First-principles data

## WNbSe5 in #11, +1.6% equibiaxial strain in (100)
r2SCAN+rVV10 results
maximum distance from W to its first-shell neighbors: 2.824 Å
out-of-plane strain normal to (100): -1.559 %

## Al3MnNi2Y3 in #189
SevenNet-0 (machine-learned potential) results
formation enthalpy: -0.48 eV per atom

## MnHf2 in #139, fixed Ta2Mn cell
HSEsol+SOC results
theoretical VBM–CBM gap: 0.00 eV

## Ga2Co3IrMn2 in #115
BLYP results
magnetic moment per atom: 1.03 μ_B/atom

## scandium(III) chloride in #59
vdW-DF results
atomic volume: 26.2 Å3/atom
observed: ScCl3 (R-3): volume = 26.11 Å³/atom (293 K, diffraction)

## SnGe12C3 in Pm
PET-OMat-S (machine-learned potential) results
remark: without LO-TO splitting
top zone-centre optical mode: 602 1/cm

## Sb7PS12 in Pm
rev-vdW-DF2 results
electron band mass: 0.46 m₀

## BaGe3O4 in P-62c
HSE results
theoretical direct band gap: 3.080 eV

## Fe3C2 in #63
SevenNet-0 (machine-learned potential) results
formation enthalpy: 0.06 eV per atom

## BaZrO3 in P21/m
GGA-PBEsol results
electron band mass: 0.56 m₀

## NaScSe2 in P63/mmc
GGA-PBEsol results
arithmetic mean of the Voigt and Reuss shear moduli: 24.96 GPa
aggregate Young's modulus Y (VRH): 63.52 GPa
elastic stiffness coefficient c11: 95.08 GPa
elastic stiffness coefficient c12: 28.18 GPa
elastic stiffness coefficient c13: 23.94 GPa

## Ge3PbC4 in Pm
GFN1-xTB (tight binding) results
atomic volume: 15.1 Å3/atom